Computed values

B2 rhodium aluminide / rSCAN / density of states within about 0.2 eV of the Fermi level: 0.258 states/eV per atom / mean Fermi velocity: 5.986 10⁵ m/s
face-centered cubic metallic lithium, +1% (111) biaxial strain / PW91 / volume: 20.7 Å³/atom; vs expt.: unstrained Li (Fm-3m): volume = 21.35 Å³/atom (diffraction)
NiBr2 (nickel dibromide) [R-3m, rhombohedral], +1.6% (0001) biaxial strain / PBE+D3(BJ) / lattice constant a: 3.697 Å / lattice constant c: 17.96 Å / density: 5.121 g/cm³ / mean distance to the nearest neighbour: 2.544 Å / shortest distance from Ni to its first shell of neighbours: 2.544 Å / longest distance from Ni to its first shell of neighbours: 2.544 Å; vs expt.: unstrained NiBr2 (CdCl2 type, R-3m): a = 3.708 Å; unstrained NiBr2 (trigonal, R-3m): density = 5.098 g/cm³
C3Ge13 [Cm, monoclinic] / GFN1-xTB (tight binding) (remark: doubtful: it relaxed to a cell whose proportions differ from the given one's by over 8%) / volume: 20.0 Å³/atom
CoFeMn [I4mm, tetragonal] / PBEsol (remark: doubtful) / density of states within about 0.2 eV of the Fermi level: 1.393 states/eV per atom / mean Fermi velocity: 2.757 10⁵ m/s / spin polarisation near the Fermi level: -22.28 % / largest spin moment on one atom: 1.454 μB
GeN4Si2 [Pm, monoclinic] / GLLB-SC / computed smallest direct gap: 5.804 eV
Se2Te6V3W [P3m1, trigonal] / rev-vdW-DF2 / density: 7.342 g/cm³ / mean distance to the nearest neighbour: 2.661 Å / lattice constant a: 3.508 Å / lattice constant c: 26.75 Å / mean distance from the V site to its 6 nearest neighbours: 2.638 Å
rock-salt indium mononitride / BLYP / volume: 14.0 Å³/atom; vs expt.: InN (P63mc): volume = 15.39 Å³/atom (diffraction)
Se4SnTa [P-3m1, trigonal], -1.5% (0001) biaxial strain / PBE+D3(BJ) / volume: 22.8 Å³/atom
AlO3Sb [P4mm, tetragonal] / rev-vdW-DF2 / formation energy: -2.27 eV/atom
beta-Ga2O3 [C2/m], +2% uniaxial strain along [010] / PBEsol / volume: 10.7 Å³/atom; vs expt.: unstrained Ga2O3 (C2/m): volume = 10.44 Å³/atom (273 K, diffraction)
Co4HfSi4Zr [C2/m, monoclinic], +2% (010) biaxial strain / PBEsol / density of states within about 0.2 eV of the Fermi level: 0.505 states/eV per atom / energy relative to the unstrained cell: 11.37 meV/atom / mean in-plane stress, positive in tension: 6.767 GPa